formula; symmetry; theory; remark; result; experimental value
Fe3CoSi4; P1, triclinic; DFT (r2SCAN); -; "max. atomic moment 1.35 Bohr magnetons; volume magnetization μ0M 0.42 T; absolute spin polarisation at the Fermi level 50 %; magnetic energy difference ΔE = E_other − EFM (lowest-energy other order) 14 meV per magnetic atom"; -
YCo2Ge; Pnma, orthorhombic; DFT (r2SCAN); -; "max. atomic moment 1.41 Bohr magnetons; volume magnetization μ0M 0.00 T; absolute spin polarisation at the Fermi level 0.00 %; magnetic energy difference ΔE = E_other − EFM (lowest-energy other order) -26 meV per magnetic atom"; -
Li2NiPt3; P-62m; DFT (r2SCAN); -; "max. atomic moment 0.94 Bohr magnetons; volume magnetization μ0M 0.16 T; absolute spin polarisation at the Fermi level 21 %; magnetic energy difference ΔE = E_other − EFM (lowest-energy other order) 8 meV per magnetic atom"; -
Ni5Te4; Pmm2, orthorhombic; DFT (r2SCAN); -; "max. atomic moment 0.51 Bohr magnetons; volume magnetization μ0M 0.00 T; absolute spin polarisation at the Fermi level 0.00 %; magnetic energy difference ΔE = E_other − EFM (lowest-energy other order) -6 meV per magnetic atom"; -
BaIr2O6; P-31m; DFT (r2SCAN); -; "max. atomic moment 0.40 Bohr magnetons; volume magnetization μ0M 0.00 T; magnetic energy difference ΔE = E_other − EFM (lowest-energy other order) -13 meV per magnetic atom"; -
LiWN2; P6_3/mmc, hexagonal; DFT (r2SCAN); the magnetic order is undecided; "max. atomic moment 0.16 Bohr magnetons; volume magnetization μ0M 0.15 T; absolute spin polarisation at the Fermi level 51 %"; -
Co3Mn10N13; C2/m, monoclinic; DFT (r2SCAN); -; "max. atomic moment 3.18 Bohr magnetons; magnetic energy difference ΔE = E_other − EFM (lowest-energy other order) -87 meV per magnetic atom"; -
spinel CuCr2Te4; -; DFT (r2SCAN); -; "max. atomic moment 3.09 Bohr magnetons; volume magnetization μ0M 0.36 T; absolute spin polarisation at the Fermi level 36 %; magnetic energy difference ΔE = E_other − EFM (lowest-energy other order) 29 meV per magnetic atom"; ordered moment = 1.982 μB (spinel, for Cr, 298 K, B site), net moment = 0.714 μB/atom (roughly)
BaPd2O4; I4_1/a, tetragonal; DFT (r2SCAN); -; "max. atomic moment 0.44 Bohr magnetons; volume magnetization μ0M 0.23 T; absolute spin polarisation at the Fermi level 91 %; magnetic energy difference ΔE = E_other − EFM (lowest-energy other order) 8 meV per magnetic atom"; -
hexagonal VSi2; -; DFT (r2SCAN); the magnetic order is undecided; "max. atomic moment 0.18 Bohr magnetons; volume magnetization μ0M 0.06 T; absolute spin polarisation at the Fermi level 16 %; magnetic energy difference ΔE = E_other − EFM (lowest-energy other order) 1 meV per magnetic atom"; -
Fe3Al7N10; R3m; DFT (r2SCAN); the magnetic order is undecided; "max. atomic moment 3.23 Bohr magnetons; volume magnetization μ0M 0.00 T"; -
CaMn4O5; R-3m, rhombohedral; r²SCAN+U; -; "max. atomic moment 4.28 Bohr magnetons; volume magnetization μ0M 0.00 T; magnetic energy difference ΔE = E_other − EFM (lowest-energy other order) -54 meV per magnetic atom"; -
CoMoN2; P6_3/mmc, hexagonal; DFT (r2SCAN); -; "max. atomic moment 2.26 Bohr magnetons; volume magnetization μ0M 0.00 T; magnetic energy difference ΔE = E_other − EFM (lowest-energy other order) -79 meV per magnetic atom"; -
zincblende MnS; -; HSEsol; -; "max. atomic moment 4.24 Bohr magnetons; volume magnetization μ0M 0.00 T; magnetic energy difference ΔE = E_other − EFM (lowest-energy other order) -141 meV per magnetic atom"; ordered moment = 5 μB (β, for Mn, 4.7 K)
Cs2CuO2; Immm, orthorhombic; r²SCAN+U; -; "max. atomic moment 0.37 Bohr magnetons; volume magnetization μ0M 0.00 T; magnetic energy difference ΔE = E_other − EFM (lowest-energy other order) -2 meV per magnetic atom"; -
YbCuO2; R-3m, rhombohedral; r²SCAN+U; the magnetic order is undecided; "max. atomic moment 0.89 Bohr magnetons; volume magnetization μ0M 0.20 T; magnetic energy difference ΔE = E_other − EFM (lowest-energy other order) -0.3 meV per magnetic atom"; -
LiMoN2; P6_3/mmc, hexagonal; DFT (r2SCAN); the magnetic order is undecided; "max. atomic moment 0.12 Bohr magnetons; volume magnetization μ0M 0.09 T; absolute spin polarisation at the Fermi level 36 %; magnetic energy difference ΔE = E_other − EFM (lowest-energy other order) 0.0 meV per magnetic atom"; -
LiCu2Mn5Te8; P-4m2; DFT (r2SCAN); -; "max. atomic moment 4.32 Bohr magnetons; volume magnetization μ0M 0.55 T; absolute spin polarisation at the Fermi level 100 %; magnetic energy difference ΔE = E_other − EFM (lowest-energy other order) 28 meV per magnetic atom"; -
α-MnTe; P63/mmc; DFT (r2SCAN); -; "max. atomic moment 4.38 Bohr magnetons; volume magnetization μ0M 0.00 T; magnetic energy difference ΔE = E_other − EFM (lowest-energy other order) -151 meV per magnetic atom"; ordered moment = 4.35 μB (single crystal, for Mn, single-crystal neutron diffraction at 90 K)
Ir2Pd4Ge; P4/mmm, tetragonal; DFT (r2SCAN); the magnetic order is undecided; "max. atomic moment 1.03 Bohr magnetons; volume magnetization μ0M 0.00 T; absolute spin polarisation at the Fermi level 0.00 %; magnetic energy difference ΔE = E_other − EFM (lowest-energy other order) -4 meV per magnetic atom"; -
Ba3FeMo2O9; P4/mmm; DFT (r2SCAN); -; "max. atomic moment 3.78 Bohr magnetons; volume magnetization μ0M 0.00 T; absolute spin polarisation at the Fermi level 0.00 %; magnetic energy difference ΔE = E_other − EFM (lowest-energy other order) -162 meV per magnetic atom"; -
Li3Mn3Sn2; P4mm; DFT (r2SCAN); the magnetic order is undecided; "max. atomic moment 4.12 Bohr magnetons; volume magnetization μ0M 0.31 T; absolute spin polarisation at the Fermi level 46 %; magnetic energy difference ΔE = E_other − EFM (lowest-energy other order) -128 meV per magnetic atom"; -
ThCr2Si2-type TlCo2S2; -; DFT (r2SCAN); -; "max. atomic moment 2.17 Bohr magnetons; volume magnetization μ0M 0.00 T; absolute spin polarisation at the Fermi level 0.00 %; magnetic energy difference ΔE = E_other − EFM (lowest-energy other order) -8 meV per magnetic atom"; ordered moment = 0.82 μB (for Co, saturated moment per Co), net moment = 0.328 μB/atom (from the saturation magnetisation)
PbU2O2; I4/mmm; DFT (r2SCAN); -; "max. atomic moment 2.08 Bohr magnetons; volume magnetization μ0M 0.00 T; absolute spin polarisation at the Fermi level 0.00 %"; -